At the DFT (PBE) level, La2NiIn5Ga5 (I-4m2) (-1.6% biaxial strain in the (001) plane) shows a cell length a of 4.537 Å, a unit-cell edge length c of 29.53 Å, a crystallographic density Dx of 6.878 g/cm³, an average distance from each atom to its closest neighbor of 2.776 Å, a shortest Ni nearest-neighbour distance of 2.592 Å and a longest Ni–neighbour distance in the first coordination sphere of 2.593 Å.
At the DFT (PBEsol) level, Ba2Zr2Se3Te3 (No. 38) shows an average volume per atom of 30.0 A^3/atom.
According to GFN1-xTB (tight binding), zinc-blende SiGe has a VRH shear modulus G of 39.20 GPa, a Young's modulus (Voigt–Reuss–Hill average) of 100.4 GPa, a second-order elastic constant C11 of 114.5 GPa, a second-order elastic constant C12 of 57.29 GPa and a second-order elastic constant C44 of 48.39 GPa.
At the PW91 level, the cadmium zinc telluride CdZnTe2 (No. 160) shows an average volume per atom of 33.2 A^3/atom.
At the DFT (LDA) level, TiCrC2 (R-3m) (+1.5% biaxial strain in the (0001) plane, other dimensions held) shows an average DOS within approximately ±0.2 eV of the Fermi level of 0.547 states/eV per atom and an average vF of 2.668 10⁵ m/s.
At the rev-vdW-DF2 level, Ga3B3N5P (No. 156) shows an average volume per atom of 13.7 A^3/atom.
At the DFT (LDA) level, the Mn-Fe-Ni compound MnFe2Ni3 (No. 123) (ε_biax = +1% in the (001) plane, all other strains zero) shows a magnetic moment of 1.13 μB/atom.
At the DFT (PBEsol) level, the Co-Ag compound Co3Ag (No. 187) shows an average volume per atom of 12.1 A^3/atom.
At the PET-OMat-S (machine-learned potential) level, the Mn-Fe-Ni compound MnFe2Ni (No. 99) (remark: without LO-TO splitting) shows a highest-frequency Γ mode without LO–TO splitting of 267 cm-1.
In experiments on Au (Fm-3m), the bulk modulus is 167 GPa. At the DFT (PBEsol) level, face-centered cubic Au shows a bulk modulus B of 155 GPa.
According to LAK, Hf3TaTi2N6 (C2/m) has an average DOS within approximately ±0.4 eV of the Fermi level of 0.409 states/eV per atom.
According to DFT (PBEsol), rock-salt SnSb (Fm-3m) has an average vF of 13.31 10⁵ m/s, a VRH shear modulus G of 28.51 GPa, a Young's modulus (Voigt–Reuss–Hill average) of 73.81 GPa, a second-order elastic constant C11 of 139.4 GPa, a second-order elastic constant C12 of 20.01 GPa and a second-order elastic constant C44 of 16.52 GPa.
At the revPBE level, Ge2SSe3 (C2) (-1% biaxial strain in the (100) plane) shows a ΔE vs. the undeformed cell of 0.560 meV per atom and a mean biaxial stress (tension positive) of -0.153 GPa.
According to DFT (PBEsol), the Co-Pt-Pd compound Co4Pt3Pd (No. 47) has a calculated bandgap of 0.00 eV.
As measured, unstrained CuInSe2 (I-42d) has a highest zone-centre phonon of 212 cm⁻¹ (unpolarised far-infrared reflectivity). At the DFT (PBEsol) level, CuInSe2 (P-4m2) (+2% biaxial strain in the (001) plane, other dimensions held) (remark: without LO-TO splitting) shows a highest-frequency Γ mode without LO–TO splitting of 194 cm-1.
According to DFT (PBE), the scandium manganese cobalt telluride Sc12MnCoTe4 (No. 189) has an average DOS within approximately ±0.4 eV of the Fermi level of 1.012 states/eV per atom.
At the DFT (PBEsol) level, CuCdScO3 (P3m1) shows an average volume per atom of 11.6 A^3/atom.
At the MACE-MPA-0 (machine-learned potential) level, the ruthenium nickel silicide RuNi3Si8 (No. 166) shows a second-order elastic constant C44 of 40.26 GPa, a Voigt-Reuss-Hill Poisson ratio ν_VRH of 0.395, a speed of sound (longitudinal, polycrystalline) of 6.408 km s⁻¹, a transverse acoustic velocity vT in polycrystalline form of 2.670 km s⁻¹ and a Debye temperature (elastic) of 374.2 K.
At the DFT (PBEsol) level, the cobalt aluminum oxide CoAlO3 (No. 148) (at 3 gigapascals) shows an electron effective mass m* of 1.71 m0.
At the HSE06@PBE level, the mercury zinc sulfide HgZnS2 (No. 3) (uniaxial strain ε = +2.4% along [001]) shows a calculated bandgap of 1.17 eV.
According to DFT (LDA), ZnGa2Se4 (I-4) (on the lattice of CdGa2Se4) has an electron effective mass m* of 0.12 m0.
According to DFT (r2SCAN), δ-AuSn (No. 194) has a bulk modulus B of 86 GPa.
At the PET-OMAD-S (machine-learned potential) level, LaBiAl2O6 (P42/mcm) (at 16 GPa) shows an average volume per atom of 10.0 A^3/atom.
At the rev-vdW-DF2 level, Pt3CoGeSi3 (No. 6) (at 16 gigapascals) shows an average DOS within approximately ±0.2 eV of the Fermi level of 0.251 states/eV per atom.